As measured, Ca2CuO3 (Immm) has a Debye temperature of 521 K (single crystal, calorimetric, heat capacity). According to r2SCANh, calcium copper oxide (Ca₂CuO₃) in Immm has a Debye temperature TD of 590 K.

As measured, InSb (F-43m) has a formation enthalpy of -30.5 kJ/mol (zincblende, 300 K). According to DFT-PBEsol, indium antimonide (InSb) has an E_form of -0.07 eV/atom.

According to LAK, EuKS₄Si in P2₁ has a Eu spin magnetic moment ms of 6.39 μB.

In the lab, AlCo2Ti (Fm-3m) shows a = 5.85 Å (powder X-ray diffraction). According to LAK, Heusler AlCo₂Ti has a lattice parameter a of 5.919 angstrom.

When YAsO4 (I41/amd) is measured, a = 7.039, c = 6.272 Å (chernovite, single crystal). At the vdW-DF2 level, zircon-type YAsO4 in I41/amd shows a lattice parameter a of 7.214 angstrom and a length of lattice vector c of 6.473 angstrom.

At the r2SCAN-L level, platinum selenide (PtSe₂) in P3̄m1 (remark: without LO-TO splitting) shows a highest-frequency Γ mode without LO–TO splitting of 222 cm^-1.

In the lab, LiBr (Fm-3m) shows a = 5.49 Å (298 K). According to HSEsol, rock-salt LiBr in Fm-3m has a lattice parameter a of 5.412 angstrom.

In the lab, MoSe2 (P63/mmc) shows a refractive index of 4.8 (2H, at 630 nm, Kramers-Kronig reflectivity) and a size of the birefringence of 1.44 (layered, uniaxial, at 1550 nm, optically negative, spectroscopic ellipsometry). According to revPBE, 2H-MoSe2 in P63/mmc (remark: it relaxed far from the starting structure; of the electrons alone, at long wavelengths) has a refr. index of 2.93 and an optical anisotropy Δn of 1.87.

According to vdW-DF-cx, Th3P4-type Nd₃Te₄ (remark: 4f moments left out) has a net magnetic moment μ of 0.00 μB/atom.

According to HSEsol, 1T-ZrSe2 in P-3m1 (remark: the highest of several in any direction) has an ωLO(Γ) of 274 cm^-1.

As measured, PtPb (P63/mmc) has a = 4.258, c = 5.467 Å (anti-NiAs type, 298 K). According to r2SCAN0, intermetallic PtPb in P6₃/mmc has a lattice parameter a of 4.270 angstrom and a length of lattice vector c of 5.479 angstrom.

Experimentally, AgAlTe2 (I-42d) has a volume of 29.31 Å³/atom (diffraction). At the vdW-DF3-opt2 level, chalcopyrite AgAlTe₂ shows an average volume per atom of 30.6 Å³/atom.